Simulation summary

According to DFT-PBEsol, Li2PdAl (space group F-43m) (on the lattice of Li2AgAl) has a computed bandgap energy of 0.00 eV. At the HSE03 level, BaSrZr2O6 (space group P4/mmm) shows a computed bandgap energy of 4.50 eV. At the HSE06@PBE level, LiHP2O6 (space group R32) shows a computed bandgap energy of 5.18 eV. According to MS2, LaYSc2O6 (space group P-3m1) has a computed bandgap energy of 3.66 eV. According to PBE0@PBE, LiHTa2O6 (space group R3) (at 5 GPa) has a computed bandgap energy of 5.86 eV. According to PBE+U, TiSiO4 (space group Cmmm) has a computed bandgap energy of 1.40 eV. At the DFT (LDA) level, SnSi3O8 (space group Cmmm) shows a computed bandgap energy of 3.65 eV. According to PBEsol+D3(BJ), a 2D sheet of Bi2S3 (+1% biaxial strain in its plane) has a computed bandgap energy of 1.40 eV. When unstrained Ge2SSe (alloy, Pnma) is measured, the band gap is 1.38 eV (polarised absorption and photoreflectance). According to DFT-PBEsol, Ge2SSe (space group P21/m) (-0.8% uniaxial strain along [100]) has a computed bandgap energy of 0.82 eV. In experiments on Ga2AlN3 (alloy, P63mc), the band gap is 4.09 eV (film, photoluminescence peak). At the HSE06@PBE level, Ga2AlN3 (space group P3m1) (at 4 GPa) shows a computed bandgap energy of 3.85 eV. Experimentally, FeSi (P213) has a band gap of 0.06 eV (ε, B20). According to GW (G₀W₀@PBEsol), ε-FeSi (remark: doubtful: the step to a band edge, which was taken from another method's bands, may not hold here) has a computed bandgap energy of 0.18 eV. At the GFN1-xTB (tight binding) level, B2NP (space group Pmm2) shows a computed bandgap energy of 0.69 eV. Experimentally, unstrained BaTiO3 (perovskite, P4mm) has a band gap of 3.3 eV (approximate). According to B3LYP, tetragonal BaTiO3 (space group P4mm) (+3% biaxial strain in the (100) plane, other dimensions held) has a computed bandgap energy of 3.48 eV. At the PBE0 level, wolframite-type ScTaO4 (space group P2/c) shows a computed bandgap energy of 6.48 eV. In experiments on BN (P63/mmc), the band gap is 6.4 eV (hexagonal, approximate). According to PBE0@PBE, h-BN (space group P63/mmc) has a computed bandgap energy of 5.53 eV. According to DFT-PBE, Mo4Te3 (space group R-3m) (+1.6% biaxial strain in the (0001) plane) has a computed bandgap energy of 0.00 eV. According to AM05, AuCu5Sn6 (space group P-3m1) (+1.5% uniaxial strain along [0001], other dimensions held) has a computed bandgap energy of 0.00 eV. At the HSE03 level, WMoSe6 (space group Amm2) shows a computed bandgap energy of 0.00 eV. According to HSE06@PBE, Mo4SeTe7 (space group P3m1) (+1% uniaxial strain along [1-100], other dimensions held) has a computed bandgap energy of 0.87 eV. Experiment gives unstrained KF (rock salt, Fm-3m) a band gap of 10.8 eV (mostly low-temperature values). At the hybrid DFT (HSE06) level, B1 KF (+1% uniaxial strain along [001]) shows a computed bandgap energy of 8.23 eV. According to DFT-PBEsol, GaSBr (space group Pmmn) has a computed bandgap energy of 1.38 eV. At the r2SCAN+rVV10 level, BaGeO3 (space group R32) (on the lattice of PbGeO3) shows a computed bandgap energy of 2.20 eV. At the TASK level, Li2BiSbO6 (space group R3) shows a computed bandgap energy of 2.80 eV. According to HSE06@PBE, HfZrGe4Si2O16 (space group C2/m) has a computed bandgap energy of 3.68 eV. Measurements on AlP (F-43m) find a band gap of 2.5 eV (sphalerite, 298 K). At the hybrid DFT (HSE06) level, zinc-blende AlP shows a computed bandgap energy of 2.41 eV. According to PBEsol+D3(BJ), a sheet of AgBr has a computed bandgap energy of 1.96 eV. According to PBE+D3(BJ), MoReTe4 (space group Cm) (+1.5% shear strain between [010] and [100]) has a computed bandgap energy of 0.00 eV. At the DFT (LDA) level, Cd2SnGeO6 (space group R3) (+2.4% biaxial strain in the (0001) plane) shows a computed bandgap energy of 0.58 eV. At the DFT (LDA) level, CdZnSn2O6 (space group R3) shows a computed bandgap energy of 0.89 eV. In the lab, WSSe (P3m1) shows an optical gap of 1.89 eV (film, 1 layer, 4 K, reflectance contrast and photoluminescence). At the GFN1-xTB (tight binding) level, 2H-WSSe (space group P63mc) shows a computed bandgap energy of 1.52 eV. At the DFT (LDA) level, Al2InGaO6 (space group P-3m1) shows a computed bandgap energy of 2.38 eV. Measurements on unstrained Se (P3121) find a band gap of 1.85 eV (300 K). At the hybrid DFT (HSE06) level, Se (space group P3121) (+1.5% biaxial strain in the (0001) plane) shows a computed bandgap energy of 1.24 eV.